DFT results

With SCAN, we obtain for GeSe in P63/mmc (at 2 GPa) a DOS within ~0.2 eV of E_F of 0.165 states/eV per atom and an avg. Fermi velocity v_F of 6.947 10⁵ m/s.
With PBEsol, we obtain for PdTe in Fm-3m (+1% biaxial strain in the (001) plane) a min. optical phonon freq. at Γ (imag. as negative) of 132.8 cm-1.
Calculations on monoclinic Mg2Hg2Zn3CuS8 in Pm with PBEsol+D3(BJ) yield a DOS within ~0.4 eV of E_F of 0.299 states/eV per atom.
Calculations on AuSbO2 in R-3m with r²SCAN (remark: doubtful: the gap is so narrow that the bands may be crossed or inverted) yield a calculated bandgap energy of 0.08 eV.
With HSE06, we obtain for monoclinic ordered Zr0.5Ti0.5Si0.75Ge0.25Te in C2 (remark: doubtful: it includes the strain energy of another functional's geometry) a formation energy from the elements of -0.78 eV/atom.
With PET-OMat-S (machine-learned potential), we obtain for orthorhombic Li4FeN2 in Immm a B_0 of 47 GPa.
With revTPSS, we obtain for orthorhombic TiCuAg3Al in Amm2 a DOS within ~0.2 eV of E_F of 0.366 states/eV per atom.
Calculations on MnFe2Pd2Ni7 in Pmm2 with MACE-MPA-0 (machine-learned potential) yield a polycrystalline shear modulus in the Voigt-Reuss-Hill approximation of 89.48 GPa, an aggregate Young's modulus Y (VRH) of 231.2 GPa, a Poisson's ratio ν_H in the Hill approximation of 0.292, an isotropic aggregate V_P of 5.811 km/s, a transverse elastic wave velocity in the polycrystal of 3.150 km/s and a Θ_D (elastic) of 455.5 K.
With r²SCAN, we obtain for A-type Y2O3 in P-3m1 (-3.6% uniaxial strain along [1-100]) a m_e* of 0.81 m_0.
With r²SCAN, we obtain for trigonal Sr3NiAs2O9 in P-3m1 a net magnetization of 0.13 μB per atom.
Calculations on Ru7Al3 in C2/m (on the lattice of Ru7Ga3) with PBEsol yield a DOS within ~0.2 eV of E_F of 0.791 states/eV per atom.
Calculations on trigonal PdNi2Au2In in P3m1 with LDA yield a cell volume per atom of 14.5 Å³ per atom.
Calculations on trigonal TaPt4S7Se3 in P3m1 (+6.75% shear strain between [1-100] and [0001]) with TM yield a calculated bandgap energy of 0.00 eV.
Calculations on C13H12N2O2 in P-1 with HSE06+D3 (remark: doubtful) yield a direction-averaged hole mass m_h (harmonic mean) of 4.493 m_0.
With PBE0, we obtain for body-centered cubic Ag3PO4 (+2.25% biaxial strain in the (001) plane, other dimensions held) a photon energy at which the absorption coefficient reaches 10 μm⁻¹ of 5.294 eV, a reflectance at 589 nm of 8.962 %, a RI at 589 nm of 1.855, an imaginary refractive index (589 nm) of 0.000, a RI at 193 nm of 2.214 and an imaginary refractive index (193 nm) of 0.312. In experiments on unstrained Ag3PO4 (P-43n), the refractive index is 1.975 (powder, at 589 nm, grain immersion in index oils).
Calculations on In3GaAlSb5 in Imm2 with PET-MAD-S 1.6 (machine-learned potential) (remark: without LO-TO splitting) yield an ω_max(Γ) of 307 cm-1.